We ran PET-MAD-S 1.6 (machine-learned potential) on Ca2Y2CP2 (P-6m2, No. 187) and found that its bulk modulus is 63 GPa.
We ran DFT (PBEsol) on Ru2SbS (Pmm2, No. 25) and found that its density of states within about 0.2 eV of the Fermi level is 0.537 states/eV per atom and its mean Fermi velocity is 3.609 10⁵ m/s.
When a sheet of InAsS4 (+1% biaxial strain in its plane) is calculated with DFT (PBE), the energy relative to the unstrained cell is 1.570 meV/atom and the mean in-plane stress, positive in tension is 0.809 N/m.
We ran PET-OMat-S (machine-learned potential) on intermetallic MgBi2 (Cmcm, No. 63) and found that its volume is 28.5 Å³ per atom.
We ran DFT-LDA on InGaAsSb (Pmm2, No. 25) and found that its volume is 28.0 Å³ per atom.
We ran B3LYP on PbSnO3 (P4mm) and found that its computed smallest direct gap is 3.886 eV. Measurements on PbSnO3 (Fd-3m) find a band gap of 2.8 eV (powder, UV-vis diffuse reflectance).
We ran PET-OMat-S (machine-learned potential) on ScTaSbP (P-6m2, No. 187) and found that its formation energy is -0.75 eV per atom.
When Na3PAs2Br2 (Fmm2) is calculated with r²SCAN+rVV10, the hole mass (harmonic mean over directions) is 0.646 m_e.